The (11-20) surface of InGaAs2 (P3m1) (4.2 Å film) was studied in r2SCAN+D4, where its IP equals 5.66 eV.
The (001) surface of Pt (Fm-3m) (5.9 Å film) was studied in DFT-PBEsol, where its ⟨dNN⟩ equals 2.727 Å, its distance between the top and bottom atomic planes of the slab equals 3.796 Å and its shortest interatomic distance d_min equals 2.727 Å.
A neutral zirconium vacancy defect in hexagonal zirconium(III) nitride (#194) (biaxially strained by +1.5% in the (0001) plane, supercell of 36 atoms, zirconium-rich) was studied in rSCAN (remark: doubtful: it includes the strain energy of another functional's geometry), where its formation energy equals 4.33 eV.
Within DFT-PBEsol, CuPt-ordered InP0.5As0.5 (11-20) (4.2 Å slab) is found to have an E_vac − E_CBM of 3.64 eV.
Ga substituting for Si (10-fold site) in RuPdSi4 (R-3m) (1 in 16) was studied in DFT-PBE, where its substitutional energy equals 0.16 eV.
Within PET-OMat-S (machine-learned potential), cadmium incorporated on the gallium sublattice in alpha-gallium mononitride (1 of 18 replaced) is found to have a substitutional energy of 3.12 eV.
A free-standing 2D crystal of trigonal WSSe (#164) (4L) was studied in rev-vdW-DF2, where its E_vac − E_CBM equals 3.84 eV.
rhombohedral Y2CO (10-10) (#166) (6.0 Å slab) was studied in DFT-PBEsol, where its DOS within ~0.2 eV of EF equals 0.471 states/eV per atom.
Within DFT-PBEsol, Al substituting for Hg (site 3 of 3) in HgZnS2 (P3m1) (1 in 9) is found to have a substitutional energy of -1.69 eV.
Within rVV10, Bi substituting for Nb (next to 6 S) in NbSSe (P-6m2) (1 in 8) is found to have a DOS within ~0.4 eV of EF of 0.567 states/eV per atom.
Within DFT-PBEsol, tetragonal Hf3C2N (001) (#139) (13.7 Å slab) is found to have a DOS within ~0.2 eV of EF of 0.163 states/eV per atom.
Within revTPSS, tetragonal ordered Hf0.5Ti0.5SiO4 (#119) is found to have a theoretical largest energy gap near the Fermi level of 2.759 eV and a theoretical occupied-unoccupied gap of 2.759 eV.
B4 zinc monoxide (10-10) (11.2 Å slab) was studied in DFT-PBEsol, where its theoretical band gap Eg equals 0.89 eV. Experiment gives bulk ZnO (wurtzite, P63mc) a band gap of 3.37 eV.
In substituting for Cd in Cd4Se3S (P-43m) (1 in 16) was studied in DFT-PBEsol (remark: doubtful), where its substitutional energy equals 0.64 eV.
Within DFT-PBEsol, orthorhombic silver orthothiophosphate (100) (#31) (11.3 Å slab) is found to have a surface energy γ of 0.32 J/m².
Within PET-OMat-S (machine-learned potential), orthorhombic AgLi2Sb (#63) is found to have an average volume per atom of 20.8 A^3/atom. As measured, AgLi2Sb (F-43m) has a volume of 17.83 Å³/atom (diffraction).
Within SevenNet-l3i5 (machine-learned potential), CsVBr3 (P63/mmc) (remark: not the ground state) is found to have an average volume per atom of 34.3 A^3/atom. When it is measured, the volume is 31.36 Å³/atom (diffraction).
The (010) surface of TaNbO5 (P21/m) (5.7 Å film) was studied in DFT-PBE, where its IP equals 6.12 eV.
Within vdW-DF-C09, ZrRuP (Pnma) (remark: doubtful: it includes the strain energy of another functional's geometry) is found to have a formation enthalpy of -1.18 eV atom⁻¹.
A neutral interstitial copper atom in trigonal Si3CGe2 (#156) (36-atom simulation cell) was studied in GFN1-xTB (tight binding), where its theoretical occupied-unoccupied gap equals 0.000 eV.
Within DFT-PBEsol, orthorhombic ordered Cd0.25Mg0.75O (#38) is found to have a transverse sound velocity vt of the polycrystalline aggregate of 2.797 km s⁻¹ and a ΘD (elastic) of 394.2 K.
trirutile-type magnesium ditantalate (001) (13.8 Å slab) was studied in DFT-PBEsol, where its surface energy γ equals 2.27 J/m².
Within PBE+D3(BJ), monoclinic Mo3ReS3Se2Te3 (#8) is found to have a DOS within ~0.4 eV of EF of 0.228 states/eV per atom and a Mo4S3Se2Te3–Re4S3Se2Te3 mixing energy (Cm endmembers as reference) of 5.840 meV atom⁻¹.
A neutral sulfur vacancy defect (site 1 of 2) in monoclinic ordered GeS0.4Te0.6 (#8) (pure-element reservoirs, 30-atom supercell) was studied in RPBE (remark: doubtful: it includes the strain energy of another functional's geometry), where its formation energy equals 1.53 eV.